DFT results

PrNi5P2(103) surface (Immm), non-spin-polarized; r²SCAN; surface energy γ: 1.4 J/m2
CrB-type CaSi (Cmcm); r²SCAN; ΔHf: -0.6 eV per atom; vs measured: formation enthalpy = -99.21 kJ/mol (powder, 298 K, Knudsen effusion mass spectrometry and microbalance)
Y3InBi4 (Pm-3m); r²SCAN; density: 7.93 g/cm^3; ΔE vs. competing phases: 100 meV atom⁻¹; cohesive energy: 3.75 eV per atom; D(EF): 0.30 per eV per atom
TaS3 (P21/m); r²SCAN; smallest eigenvalue of the plasma frequency tensor: 1.36 eV; principal plasma energy ratio ħω_p,mid/ħω_p,max: 0.41; solar-weighted absorptance of a planar surface: 55 %; daylight transmittance at a film thickness of 10 nm: 59 %; localized surface plasmon resonance quality factor −ε1/ε2 at 633 nm: 0.00; spectral reflectance at 633 nm: 44 %
MnCo3(103) surface (P4/mmm); r²SCAN; WF: 4.3 eV
NaC6 (R-3m); anisotropic Eliashberg theory in PBEsol; Tc (aniso. Eliashberg): 29.3 K
Tl6UO12 (R-3), temperature: 300; HSE06; phonon thermal conductivity along c at 300 K from Boltzmann transport calculations with the HSE06 hybrid functional: 1.97 W/(m·K)
ZnSb2 (Pna21), temperature: 600, bands: hse06, carriers: electrons, doping: 19; AMSET without the carriers' screening of phonons (r2SCAN's bands fitted to HSE06's, with spin-orbit coupling); inverse electron lifetime due to polar phonons in the impurity-free crystal at 600 K: 13.5 per ps; AMSET thermopower at n = 10¹⁹ cm⁻³ and T = 600 K: -382 μV K⁻¹
Ni2AlGe2 (P3m1); r2SCAN+rVV10; total magnetic moment per atom: 0.0 μ_B/atom
Hg2AsO3 (P-31m); r2SCAN+rVV10; atomic volume: 22 A^3/atom
CoNiSi4 (R-3m); r²SCAN; shear modulus: 89 GPa; elastic modulus: 230 GPa
Nb2SiTe4 (P21/c), temperature: 300; Boltzmann equation in PET-MAD, on a structure that the potential relaxed and DFT didn't; mean LTC at 300 K (phonon Boltzmann equation, machine-learned force field): 8.50 W/(m·K); lattice thermal conductivity along the most conductive direction at 300 K from the Boltzmann transport equation with a machine-learned potential: 12.86 W/(m·K); MLIP-BTE phonon thermal conductivity at 300 K, minimised over all directions: 0.83 W/(m·K); ratio of maximum to minimum directional lattice thermal conductivity at 300 K from the Boltzmann transport equation with a machine learning interatomic potential: 15.58; average lattice thermal conductivity without isotope scattering at 300 K from the Boltzmann transport equation with a machine-learned interatomic potential: 8.61 W/(m·K); mean frequency-normalised phonon linewidth at 300 K from MLIP-based Boltzmann transport: 1.30 %
KGe2VO6 (Cmc21), temperature: 300; Boltzmann equation in PET-OMat, on a structure that the potential relaxed and DFT didn't; wave-like tunneling fraction of κL at 300 K from the Boltzmann transport equation with a machine learning potential: 8.51 %; four-phonon scattering rate normalized to the total rate for heat-carrying phonons at 300 K (BTE with MLP force constants): 6.1 %; MLIP-BTE mean free path Λ50 at 50% thermal conductivity accumulation at 300 K: 10.4 nm; κph(300 K) along a from Boltzmann transport with a machine-learned force field: 7.55 W/(m·K); b-axis lattice thermal conductivity at 300 K (machine-learned interatomic potential, phonon BTE): 6.58 W/(m·K); lattice thermal conductivity κL in the c direction at 300 K from the phonon BTE with a machine learning interatomic potential: 0.57 W/(m·K)
ZrSi2 (P42/nmc); GGA-PBEsol; phonon-limited electrical resistivity at 300 K in the lowest-resistivity direction: 16.58 uOhm cm; resistivity anisotropy ρ_max/ρ_min: 5.46; phonon-limited electrical resistivity at 77 K from the Ziman formula: 1.88 uOhm cm; phonon-limited temperature coefficient of resistivity α (300 K): 0.412 % per K; τ_Drude(300 K): 22.8 fs; plasma frequency (PBEsol): 3.07 eV
pyrochlore Pb2Ta2O7; HSE06; calculated direct band gap: 2.69 eV; calculated band gap including spin-orbit coupling: 2.58 eV; density: 9.60 g/cm^3; ΔE vs. competing phases: 78 meV atom⁻¹
Na3Y2ScS6 (C2/m); HSE06; calculated direct band gap: 3.50 eV